crystal & symmetry & case & functional & remark & result & expt. \\
\hline
Ga$_{3}$NaGe(113) & P4/mmm & - & r2SCAN meta-GGA & perhaps lowered by a distortion & surface energy 0.6 J/m² & - \\
Ta$_{4}$Ba$_{5}$O$_{15}$ & P$\bar{3}$m1 & - & HSE06 hybrid DFT & - & computed least direct gap 4.67 eV; density 7.96 g/cm³; energy above competing phases -22 meV/atom & - \\
NaGeB3 & Cmcm & interstitial H & r²SCAN+rVV10, against HSE06's band edges & - & defect's deepest level, from the nearer band edge 0.55 eV; defect's donor level, below the conduction-band bottom 0.57 eV; formation energy of interstitial H⁺ at the valence-band top 1.63 eV & - \\
K$_{3}$SbH$_{2}$ & P4mm & - & r²SCAN+rVV10 & - & computed band gap 1.5 eV & - \\
CuMoO4-III & P-1 & - & HSE06 hybrid DFT & - & computed least direct gap 3.37 eV & - \\
Cu$_{2}$Pd$_{3}$Ti & P$\bar{3}$m1 & - & r2SCAN meta-GGA & - & density 9.87 g/cm³; energy above competing phases 52 meV/atom; cohesive energy 4.52 eV/atom; states at Fermi level 0.19 per eV per atom & - \\
V$_{2}$PdO$_{6}$(010) & P$\bar{1}$ & on: cation & r²SCAN+U & - & adsorption energy of H2O on a metal or metalloid ion -0.97 eV; adsorption energy of NH3 on a metal or metalloid ion -1.22 eV; adsorption energy of H2O on a metal or metalloid ion less that of NH3 0.24 eV & - \\
Sc7O6N2 & P-1 & - & r2SCAN meta-GGA & - & computed band gap 0.0 eV & - \\
Ti$_{16}$Ge$_{8}$O$_{47}$Te & P1 & gap: HSE06, wavelength: 589, thickness: 500 & an independent-particle absorption spectrum (r²SCAN, shifted to HSE06's gap) & - & computed height of the onset of absorption above the band gap 0.11 eV; refractive index at 589 nm 1.78; birefringence at 589 nm 0.042 & - \\
rock-salt germanium monosulfide & - & - & r²SCAN+D4 & - & energy of formation -0.2 eV per atom & GeS (Pnma): formation enthalpy = -69 kJ/mol (298 K) \\
Ga$_{12}$O$_{17}$ & P6$_{3}$mc & - & r2SCAN meta-GGA & - & computed band gap 2.6 eV & - \\
Al$_{2}$TeO$_{6}$ & Pnma & - & r2SCAN meta-GGA & - & energy of formation -2.3 eV per atom & - \\
ZnBi$_{2}$O$_{5}$ & Pbca & - & r2SCAN meta-GGA & - & bulk modulus 107 GPa & - \\
Tb4Ga13 & P2/m & - & r2SCAN meta-GGA & - & energy of formation -0.5 eV per atom & - \\
V$_{2}$O$_{5}$ (vanadia) & I4/m & - & r²SCAN+D4 & - & energy of formation -2.5 eV per atom & V2O5 (Pmmn): formation enthalpy = -1550 kJ/mol (298 K, Kubaschewski thermochemical tables) \\
Be$_{3}$LiNaO$_{4}$ & C2/m & $\mathrm{V_{O}}$ (q = 0), oxygen chemical potential at its upper limit & r2SCAN meta-GGA & - & defect formation energy 7.1 eV & - \\
IrY$_{2}$Ge$_{2}$ & C2/m & - & r2SCAN meta-GGA & - & volume 21 Å³ per atom & - \\
SnLa$_{2}$O & P3$_{1}$21 & - & r2SCAN meta-GGA & - & bulk modulus 60 GPa & - \\
Bi$_{2}$Ba$_{4}$Se & I$\bar{4}$2d & - & HSE06 hybrid DFT & - & computed least direct gap 1.32 eV; computed band gap with spin-orbit coupling 0.84 eV & - \\
FeIr2 & Immm & - & r2SCAN meta-GGA & - & density 17.97 g/cm³; energy above competing phases 97 meV/atom; cohesive energy 6.35 eV/atom; states at Fermi level 0.95 per eV per atom & - \\
Nb$_{2}$TiYS$_{6}$(11$\bar{2}$0) & P6$_{3}$22 & - & r2SCAN meta-GGA & - & work function 4.9 eV & - \\
Pa$_{5}$Tl$_{4}$O$_{15}$ & P4/mmm & - & r2SCAN meta-GGA & - & shear modulus 47 GPa; Young's modulus 126 GPa & - \\
Pt$_{2}$Ge(10$\bar{1}$0) & P$\bar{3}$ & - & r2SCAN meta-GGA & - & work function 5.0 eV & - \\
Zn$_{3}$Li$_{4}$S$_{5}$ & P$\bar{4}$m2 & - & r2SCAN meta-GGA & - & shear modulus 36 GPa; Young's modulus 90 GPa & - \\